First-principles data

Hf₄Al₂CO in No. 164 by MACE-MPA-0 (machine-learned potential) -> isotropic shear modulus μ (Hill approximation) 75.53 GPa, VRH-averaged elastic modulus E 191.8 GPa, elastic stiffness c11 223.7 GPa, elastic stiffness c12 84.01 GPa, elastic stiffness c13 105.0 GPa, elastic stiffness c33 215.4 GPa
NaLaTi2O6 in P4/mmm by DFT (PBEsol) -> elastic stiffness c33 342.0 GPa, elastic stiffness c44 84.54 GPa
Ga₂Al₄PAs₅ in No. 156, under +1.2% shear between [0001] and [1-100] by DFT (PBEsol) -> strain energy 0.330 meV/atom, stress in shear 0.394 GPa
Ga2NBr in P-6m2 by DFT (r2SCAN) -> calculated lowest direct bandgap 0.948 eV
B2NP in P3m1, -1% uniaxial strain along [1-100] by GFN1-xTB (tight binding) -> calculated lowest direct bandgap 1.162 eV
3R-WS2 in R3m by GFN1-xTB (tight binding) -> minimum optical phonon frequency ω_min at the Γ point (imaginary modes negative) 309.9 cm-1
HfZrTiN3 in P3m1 by PET-OMat-S (machine-learned potential) -> atomic volume 11.2 A^3/atom
CaSn3O4, sheet, on the lattice of PbSn3O4 by GLLB-SC -> calculated band gap 4.70 eV
Fe₅Ni₂ in No. 12 by DFT (PBEsol) -> formation energy per atom 0.07 eV per atom
InS in No. 225 by PBE+D3(BJ) -> elastic stiffness c44 16.50 GPa
ordered Sr₀.₅Ca₀.₅O in No. 187, +1% uniaxial deformation along [1-100] by DFT (PBEsol) -> a-axis length 3.435 Å, c lattice constant 5.980 Å, D_calc 4.372 g cm⁻³, mean nearest-neighbour distance 2.452 Å, shortest bond length from Ca to its first coordination sphere 2.431 Å, maximum first-shell bond length around calcium 2.454 Å
Re₂S₄Cl₅ in No. 1 by rev-vdW-DF2 -> calculated band gap 0.55 eV
BiTeI, 2D sheet, both in-plane lattice constants changed by -1% by HSE03 -> calculated band gap 2.04 eV
SrCdF₄ in No. 123 by PET-MAD-S 1.6 (machine-learned potential) -> formation energy per atom -3.37 eV per atom
SiC in No. 15 by DFT (PBEsol) -> atomic volume 10.2 A^3/atom [observed: SiC (R3m): volume 10.34 Å³/atom (diffraction)]
NbWS4 in P-6m2 by rVV10 (remark: without LO-TO splitting) -> maximum zone-center phonon frequency (no LO-TO splitting) 397 cm-1
Zn₂GeHfO₆ in No. 146 by MACE-MPA-0+D3(BJ) (machine-learned potential) -> elastic stiffness c44 27.89 GPa, Poisson's ratio ν_H in the Hill approximation 0.364, aggregate compressional wave velocity V_P 5.398 km s⁻¹, transverse acoustic velocity v_T in polycrystalline form 2.497 km s⁻¹, Debye temperature from elastic constants 378.1 K
PdCo₂F₆ in No. 64 by PBE+U -> largest local magnetic moment (spin contribution) 2.780 μ_B
Ta₂O₅ in No. 139 by vdW-DF2 -> atomic volume 19.7 A^3/atom [observed: Ta2O5 (Pmmm): volume 12.73 Å³/atom (diffraction)]
ordered Cd₀.₅Mg₀.₅S₀.₅Se₀.₅ in No. 156 by MACE-MPA-0 (machine-learned potential) -> formation energy per atom -0.98 eV per atom
LiNbCl₆ in No. 148 by DFT (PBE) (remark: without LO-TO splitting) -> maximum zone-center phonon frequency (no LO-TO splitting) 356 cm-1
osbornite (TiN) by DFT (PBEsol) -> elastic stiffness c44 169.8 GPa [observed: C44 170 GPa (cubic)]
V₂Co₆P₃ in No. 59 by DFT (PBE) -> atomic volume 11.1 A^3/atom
GaAlSb2 in Cm, +1% biaxial strain in the (001) plane by r2SCAN+rVV10 -> D(E) averaged from about 0.2 eV below to about 0.2 eV above E_F 0.380 states/eV per atom